Calculated properties

GFN1-xTB (tight binding) run on Mo₄Se₇S (space group Cm) (remark: doubtful: it relaxed to a cell whose proportions differ from the given one's by over 8%) finished: electron band mass = 1.03 m0
PBE run on CoCdSn4 (space group I4/mcm) finished: E_f = 0.06 eV atom⁻¹
HSE03 run on Sn5Ge3O8 (space group Cm) finished: theoretical band gap Eg = 1.14 eV
r2SCAN run on dhcp Pd (space group P63/mmc) finished: DOS near EF (about ±0.2 eV) = 2.126 states/eV per atom, mean carrier speed at the Fermi energy = 2.363 10⁵ m/s, Hill shear modulus = 25.38 GPa, E_VRH = 72.82 GPa, second-order elastic constant C11 = 220.9 GPa, second-order elastic constant C12 = 194.8 GPa [experiment: Pd (Fm-3m): shear modulus 48.3 GPa, Young's modulus 117 GPa (99.5% purity)]
LDA run on NbRhCo2 (space group P4/mmm) (remark: doubtful: it includes the strain energy of another functional's geometry) finished: E_f = -0.31 eV atom⁻¹
SevenNet-0 (machine-learned potential) run on V₃Cr (space group Fm3̄m) (remark: without LO-TO splitting) finished: highest phonon wavenumber at q = 0 (without LO–TO splitting) = 125 cm^-1
CHGNet 0.3.0+D3(BJ) (machine-learned potential) run on rhombohedral barium titanate, -1.6% strain applied along the [0001] axis finished: mean atomic volume = 13.0 Å^3/atom [experiment: unstrained BaTiO3 (R3m): volume 12.84 Å³/atom (diffraction)]
WC run on Co₂NiCu₂ (space group Immm) finished: total magnetic moment per atom = 0.71 Bohr magnetons per atom